Simulation summary

MgCN2 (R-3m) | GLLB-SC | calculated minimum direct band gap: 7.227 eV
cubic Cl₆CsKSn (No. 216), -1.6% uniaxial strain along [001] | HSE06@PBE | calculated minimum direct band gap: 3.821 eV
InGaAl2O6 (R3), +3% uniaxial strain along [11-20] | HSE06@PBE | calculated minimum direct band gap: 4.615 eV
rhombohedral AlAs₂B (No. 160), +3.6% uniaxial strain along [1-100] | HSE06@PBE | calculated minimum direct band gap: 0.839 eV
La2YAl3O9 (Cmmm), at 3 GPa | PBE0@PBE | calculated minimum direct band gap: 6.002 eV
tetragonal perovskite barium metatitanate | PW91 | calculated minimum direct band gap: 2.320 eV; vs lab value: smallest direct gap = 3.05 eV (tetragonal, single crystal, 298 K, from k^2 extrapolation, optical absorption edge)
baddeleyite-type TiO2 (P21/c) | DFT-r2SCAN | calculated minimum direct band gap: 2.800 eV; vs lab value: TiO2 (anatase, I41/amd): smallest direct gap = 3.98 eV (experiment quoted from earlier work)
HfZrO4 (P-4m2), +3% uniaxial strain along [001] | DFT-PBE | calculated minimum direct band gap: 4.388 eV
trigonal Al₃As₂Sb (No. 156), -1.5% biaxial strain in the (11-20) plane | PBE0@PBE | calculated minimum direct band gap: 1.954 eV
orthorhombic ordered Zr₀.₇₅Hf₀.₂₅O₂ (No. 38) | revPBE | calculated minimum direct band gap: 4.288 eV
2H-aluminium nitride, -1.5% biaxial strain in the (0001) plane | HSE06@PBE | calculated minimum direct band gap: 5.716 eV; vs lab value: unstrained AlN (2H, P63mc): band gap = 6.2 eV (direct)
indium(II) selenide (InSe), two-dimensional crystal | MS2 | calculated minimum direct band gap: 2.109 eV
Cs4GaNbBr12 (R-3m), +0.5% uniaxial strain along [1-100] | HSE06@PBE | calculated minimum direct band gap: 1.832 eV
orthorhombic Ge₂I₃S₂Sb (No. 63), at 2 GPa | HSE06@PBE | calculated minimum direct band gap: 1.359 eV
monoclinic ordered Si₀.₅Ge₂.₅N₄ (No. 6) | vdW-DF-cx | calculated minimum direct band gap: 2.547 eV
trigonal Al₃As₅Ga₃P (No. 156) | DFT-HSE06 | calculated minimum direct band gap: 2.113 eV
hexagonal BrCl₂K₃ (No. 187) | DFT-HSE06 | calculated minimum direct band gap: 5.474 eV
tetragonal ordered Zn₀.₅Hg₀.₅S (No. 115), +1.5% uniaxial strain along [100], other dimensions held | DFT-PBE | calculated minimum direct band gap: 0.536 eV
GaAlSb2 (P3m1) | GW (G₀W₀@PBE) | calculated minimum direct band gap: 0.638 eV
wurtzite CdTe (P63mc) | PBE0@PBE | calculated minimum direct band gap: 2.242 eV; vs lab value: CdTe (P63mc): band gap = 1.47 eV (film, UV-Vis absorption)
calcium dicarbide-III (No. 12) | DFT-r2SCAN | calculated minimum direct band gap: 3.114 eV
monoclinic AlAs₂Ga₃In₄P₆ (No. 6) | DFT-PBE | calculated minimum direct band gap: 0.164 eV
Li16Nb2N8O (R-3), +1.5% biaxial strain in the (11-20) plane | DFT-PBE | calculated minimum direct band gap: 3.515 eV
Sc5AlN6 (C2/m) | DFT-HSE06 | calculated minimum direct band gap: 1.430 eV
tetragonal GeHfN₈Si₄ (No. 82), +0.5% uniaxial strain along [001] | DFT-PBEsol | calculated minimum direct band gap: 2.516 eV
anti-Ruddlesden-Popper I₂Na₄O | DFT-PBE | calculated minimum direct band gap: 2.391 eV
orthorhombic silicon(IV) selenide (SiSe₂) (No. 72) | GW (G₀W₀@PBE) | calculated minimum direct band gap: 3.147 eV
orthorhombic AgAsClGa (No. 24) | DFT-HSE06 | calculated minimum direct band gap: 1.592 eV
rhombohedral Al₂NP (No. 160), +1.6% uniaxial strain along [1-100] | DFT-HSE06 | calculated minimum direct band gap: 0.224 eV
orthorhombic O₂SnZn (No. 25) | HSE06@PBE | calculated minimum direct band gap: 1.949 eV
MgTiO3 (C2/m) | B3LYP | calculated minimum direct band gap: 5.766 eV; vs lab value: MgTiO3 (geikielite, R-3): band gap = 3.7 eV
rhombohedral ordered Sc₀.₈Al₀.₂N (No. 166), -1.2% biaxial strain in the (0001) plane | DFT-PBE (remark: doubtful: the gap is so narrow that the bands may be crossed or inverted) | calculated minimum direct band gap: 1.175 eV